Computed values

- AlNiCoSi₂ in P2/c: LDA (remark: doubtful: it includes the strain energy of another functional's geometry) formation enthalpy -0.62 eV per atom
- SrCaLa2CoTe2O12 in R3: r²SCAN formation enthalpy -2.41 eV per atom
- Ca2LaAgSe4 in Cmmm: GGA-PBEsol formation enthalpy -1.60 eV per atom
- CdBe₄Te₅ in P3m1: HSE (remark: doubtful: it includes the strain energy of another functional's geometry) formation enthalpy -0.44 eV per atom
- Sn₂Ni in I4/mcm: r²SCAN formation enthalpy -0.04 eV per atom
- SrAl2O4 in Ama2: r²SCAN formation enthalpy -3.36 eV per atom; vs measured: SrAl2O4 (P21): formation enthalpy -2325 kJ/mol (298 K, Barin's thermochemical tables)
- AlIn₄N₄Sb in R3m: LDA (remark: doubtful: it includes the strain energy of another functional's geometry) formation enthalpy -0.42 eV per atom
- Nb4IrRhAl6 in P-3m1: MS2 (remark: doubtful: it includes the strain energy of another functional's geometry) formation enthalpy -0.63 eV per atom
- CoMnVGe in P4mm: r²SCAN formation enthalpy -0.04 eV per atom
- CoGe₂ in C2/m: PET-OMat-S (machine-learned potential) formation enthalpy -0.13 eV per atom
- ordered SrTe₀.₂₅Se₀.₇₅ in I4/mmm: HSE formation enthalpy -2.16 eV per atom
- Ge₄Si₃ in R3m: LDA (remark: doubtful: it includes the strain energy of another functional's geometry) formation enthalpy 0.02 eV per atom
- GaMo₂C in R3m: BLYP (remark: doubtful: it includes the strain energy of another functional's geometry) formation enthalpy -0.08 eV per atom
- MnGeTe4 in C2/m: HSE (remark: doubtful: it includes the strain energy of another functional's geometry) formation enthalpy -0.10 eV per atom
- LaRbAs in Imm2: LDA (remark: doubtful: it includes the strain energy of another functional's geometry) formation enthalpy -0.46 eV per atom
- GaPt₄Sc₅ in P4/mmm: r²SCAN+rVV10 (remark: doubtful: it includes the strain energy of another functional's geometry) formation enthalpy -1.19 eV per atom